crystal & space group & system & theory & remark & volume [Å³/atom] & experiment \\
\hline
Ge$_4$SeTe$_3$ & C2/m & - & PET-MAD-S 1.6 (machine-learned potential) & - & 26 & - \\
pyrargyrite Ag$_3$SbS$_3$ & R3c & -1.2% isotropic strain within the (0001) plane & LDA & - & 20 & unstrained Ag3SbS3 (R3c): volume 21.91 Å³/atom (diffraction) \\
SiGe & P2/c & +4.5% isotropic strain within the (001) plane & GGA-PBE & - & 18 & - \\
Ag$_2$BeSiO$_4$ & Pc & - & MACE-MPA-0 (machine-learned potential) & - & 12 & - \\
In$_6$P$_3$As$_2$Sb & P3m1 & -0.5% isotropic strain within the (0001) plane & GFN1-xTB (tight binding) & - & 28 & - \\
Au$_2$In$_2$SnSb & Pmm2 & - & GGA-PBEsol & - & 24 & - \\
PbBi$_2$RuO$_6$ & Pmm2 & - & SevenNet-0 (machine-learned potential) & doubtful: it relaxed to a cell whose proportions differ from the given one's by over 8% & 17 & - \\
Sn3Si7 & I-4m2 & -1.5% uniaxial strain along [001] & r²SCAN & - & 24 & - \\
In$_8$AsPSb$_6$ & Imm2 & - & GGA-PBE & - & 34 & - \\
ZrTiH$_2$ & Pmmm & +1% isotropic strain within the (010) plane & PET-OMAD-S (machine-learned potential) & - & 11 & - \\
Ag$_2$Te & I4/mmm & - & r²SCAN+rVV10 & - & 24 & Ag2Te (P21/c): volume 22.56 Å³/atom (297 K, diffraction) \\
FeRhGe & P$\bar{6}$2m & - & GGA-PBEsol & - & 14 & - \\